Computed values

At the DFT-HSE06 level, rhombohedral thallium cobalt trichloride (TlCoCl3) (R-3c) shows a theoretical bandgap of 3.99 eV.
According to DFT-HSE06, monoclinic LiBa2GaS4 (P21/m) has a theoretical bandgap of 3.06 eV. As measured, it has a band gap of 3.54 eV (diffuse reflectance).
According to DFT-HSE06, monoclinic Rb2AuInI6 (Cm) has a theoretical bandgap of 2.11 eV.
According to DFT-HSE06, Li5Nd4LuSe2S8 (P-1) (remark: 4f levels left out) has a theoretical bandgap of 2.52 eV.
At the DFT-PBE level, cubic Hf4Os7Si6 (Im-3m) shows a theoretical bandgap of 0.00 eV.
At the DFT-r2SCAN level, cubic Y4Se3 (Pm-3m) shows a theoretical bandgap of 0.00 eV.
According to DFT-HSE06, Ba2AuH3 (P-3m1) has a theoretical bandgap of 1.33 eV.
According to DFT-HSE06, BaCd2P2 (P-3m1) has a theoretical bandgap of 1.48 eV. Experiment gives it a band gap of 1.46 eV (powder, photoluminescence).
At the DFT-HSE06 level, PtS (P42/mmc) shows a theoretical bandgap of 1.65 eV. Experiment gives it a band gap of 0.64 eV (thermal gap).
According to DFT-r2SCAN, rhombohedral GdTaNb3C5 (R3m) has a theoretical bandgap of 0.00 eV.
At the DFT-r2SCAN level, rhombohedral Si2P3H5 (R3) shows a theoretical bandgap of 3.61 eV.
At the DD-RSH-CAM with spin-orbit coupling level, monoclinic SrY2Se4 (C2/m) shows a theoretical bandgap of 2.93 eV.
According to DFT-HSE06, tetragonal CsK(ClO4)2 (P4) has a theoretical bandgap of 7.35 eV.
According to DFT-r2SCAN, orthorhombic SrNi5GaP2 (Cmcm) has a theoretical bandgap of 0.00 eV.
According to DFT-HSE06, LiCaYF6 (P-3) has a theoretical bandgap of 10.48 eV.
At the DD-r2SCANH with spin-orbit coupling level, tetragonal KMgBi (P4/nmm) shows a theoretical bandgap of 0.87 eV. As measured, KMgBi (P4/nmm) has a band gap of 0.02 eV (single crystal, 5.2 K, scanning tunnelling spectroscopy).
At the DFT-r2SCAN level, tetragonal copper(II) hexafluorozirconate (CuZrF6) (I4/m) shows a theoretical bandgap of 0.99 eV.
At the DFT-HSE06 level, LaSiP3 (P1) shows a theoretical bandgap of 0.00 eV.
According to DFT-HSE06, CsKTeI4 (Pmmm) has a theoretical bandgap of 1.78 eV.
According to DFT-HSE06, monoclinic CuAuI2 (C2/m) has a theoretical bandgap of 2.17 eV.
According to DFT-HSE06, orthorhombic LiGeBO4 (I212121) has a theoretical bandgap of 5.95 eV.
According to DFT-HSE06, α-silver antimony sulfide (C2/c) has a theoretical bandgap of 1.99 eV. Experiment gives it a band gap of 1.7 eV (miargyrite).
According to DFT-HSE06, C3NBr (P21/m) has a theoretical bandgap of 4.66 eV.
According to DFT-HSE06, orthorhombic CsBaBi (Pnma) has a theoretical bandgap of 1.35 eV.